First-principles data

We ran PET-OMat-S (machine-learned potential) on Cu<sub>2</sub>La<sub>2</sub>SbP (No. 187) and found that its shear modulus (Hill average) is 49.04 GPa, its Young's modulus (Hill average) is 122.6 GPa, its Poisson's ratio (Hill average) is 0.250, its longitudinal speed of sound in a polycrystal is 4.633 km/s, its transverse speed of sound in a polycrystal is 2.676 km/s and its elastic Debye temperature is 313.1 K.

When ZnSr<sub>2</sub> (No. 139) is calculated with r2SCAN, the formation energy is -0.13 eV/atom.

We ran PBEsol on Zr3PdAl3Si2 (P-62m) and found that its resistivity at 300 K is 117.1 μΩ cm.

We ran r2SCAN on ordered Mg<sub>0.8</sub>Cd<sub>0.2</sub>Te (No. 119) and found that its density is 4.138 g/cm³, its mean distance to the nearest neighbour is 2.801 Å, its lattice constant a is 4.590 Å, its lattice constant c is 32.29 Å and its mean distance from the Mg site to its 4 nearest neighbours is 2.798 Å.

We ran optB88-vdW on HfSeH<sub>2</sub> (No. 166) and found that its formation energy is -0.78 eV/atom.

When Rh<sub>2</sub>LaSi<sub>2</sub>N (No. 139) is calculated with r2SCAN, the resistivity at 300 K is 28.8 μΩ cm.

When SnPb<sub>3</sub>O (No. 221) (cell parameters taken from Ca<sub>3</sub>SnO) is calculated with r2SCAN (remark: without LO-TO splitting), the highest zone-center phonon is 179 cm-1.

We ran PBEsol on LuOH (No. 166) and found that its calculated band gap is 2.54 eV.

We ran HISS on AlSCl (No. 2) and found that its calculated band gap is 5.70 eV.

When YSeO3F (P21/m) (-0.75% uniaxial strain along [100]) is calculated with evGW0@PBEsol, the calculated band gap is 6.73 eV.

When LiCa4Ga3N6 (Im-3m) is calculated with PBEsol, the bulk modulus is 68 GPa.

When In<sub>2</sub>ZnSc (No. 123) is calculated with PBEsol, the bulk modulus is 76 GPa.

We ran HSE06 on Cu<sub>3</sub>RbS<sub>2</sub> (No. 12) and found that its mean distance from the Rb site to its 20 nearest neighbours is 3.732 Å.

We ran evGW@r2SCAN on Li<sub>2</sub>KF<sub>3</sub> (No. 139) and found that its calculated smallest direct gap is 13.09 eV.

We ran HSE06 on BaNiO2 (Cmcm) (applied [001]–[010] shear of +1.2%) and found that its lowest optical phonon at the zone centre (negative if imaginary) is -25.34 cm⁻¹.

When CuPt-ordered Ga2PAs (R3m) is calculated with r2SCAN, the lattice constant a is 3.929 Å, the lattice constant c is 19.26 Å, the density is 4.748 g/cm³ and the mean distance to the nearest neighbour is 2.384 Å.

When CdAuCsSe<sub>2</sub> (No. 67) (-1.5% isotropic strain within the (001) plane) is calculated with RS-DDH, the calculated smallest direct gap is 3.341 eV.

Experimentally, unstrained Li (Im-3m) has a volume of 21.05 Å³/atom (20 K, diffraction). When Li (Im-3m) (+2.4% uniaxial strain along [001]) is calculated with HSE06, the volume is 20.8 Å³/atom.

When GaInAsP (No. 9) is calculated with r2SCAN+D3(BJ), the energy of mixing from InGaP2 and InGaAs2 in the I-42d structure is 2.857 meV/atom.

When ZrAgGa2 (P4/mmm) (+1.5% biaxial strain in the (001) plane) is calculated with PET-OMAD-S (machine-learned potential), the lowest optical phonon at the zone centre (negative if imaginary) is 90.97 cm⁻¹.

When WMoSrBaO<sub>8</sub> (No. 119) is calculated with WC, the formation energy is -2.65 eV/atom.

When MoNb<sub>2</sub> (No. 139) is calculated with PET-OMAD-S (machine-learned potential), the bulk modulus is 180 GPa.

When Ru2Cu (P-6m2) (on the lattice of Ru2Rh) is calculated with r2SCAN, the mean distance to the nearest neighbour is 2.634 Å and the mean distance from the Cu site to its 12 nearest neighbours is 2.689 Å.

We ran HSE12 on ZnSiAs<sub>2</sub> (No. 160) (+1% isotropic strain within the (11-20) plane) and found that its volume is 22.2 Å³/atom.